Computed values

LDA gives rock-salt CsF [Fm-3m] an ε(0) of 9. When it is measured, the static permittivity is 7.27 (4.2 K). RPBE predicts that CoP [Pnma] has a bulk modulus K of 183 GPa. PBE predicts that La4FeSb2S10 [Pbcm] has a cell volume per atom of 23 Å³/atom. In experiments on it, the volume is 22.43 Å³/atom (293 K, diffraction). rVV10 gives Na2Ti2Sb2O [I4/mmm] a spin moment per Ti atom of 0.30 μB.